DFT results

With PBEsol, we obtain for a neutral Ta vacancy in KTaO3 (Pm-3m) (40-atom cell, from the pure elements) a defect formation energy of 18.33 eV.
With PBE, we obtain for the (11$\bar{2}$0) Sn$_4$C$_3$Ge surface (R3m, no. 160) (3.8 Å film) a theoretical band gap of 0.62 eV.
With PBEsol, we obtain for the (111) L12 TiZn$_3$ surface (Pm$\bar{3}$m, no. 221) (8.9 Å film) an average DOS within approximately ±0.2 eV of the Fermi level of 0.855 states/eV per atom.
Calculations on BiBr$_3$ (P$\bar{3}$1m, no. 162) with rSCAN yield an electron effective mass m* of 0.52 m₀.
Calculations on low quartz (SiO$_2$) with MACE-MPA-0+D3(BJ) (machine-learned potential) yield a volume of 12.6 Å3/atom. In the lab, it shows a volume of 12.56 Å³/atom (298 K, diffraction).
With B3LYP, we obtain for the point defect N$_{\mathrm{S}}$ (6-fold site) in CsFeS$_2$ (Imm2, no. 44) (1 in 16) (remark: doubtful) a theoretical largest energy gap near the Fermi level of 1.361 eV.
With PBEsol, we obtain for Ga substituting for Sb (next to 6 Sb) in BiSb3 (R3m) (1 in 21) a ΔE$_{sub}$ of 0.25 eV.
Calculations on Mn$_3$Ga (P6$_3$/mmc, no. 194) with LDA yield a volume of 10.9 Å3/atom.